Simulation summary

[HSE06+D3(BJ)] C18H8N4O2 (C2/m), at 2 GPa: mean atomic volume = 8.8 Å3/atom; vs observed: C18H8N4O2 (C2/m) at ambient pressure: volume 10.04 Å³/atom (296 K, diffraction)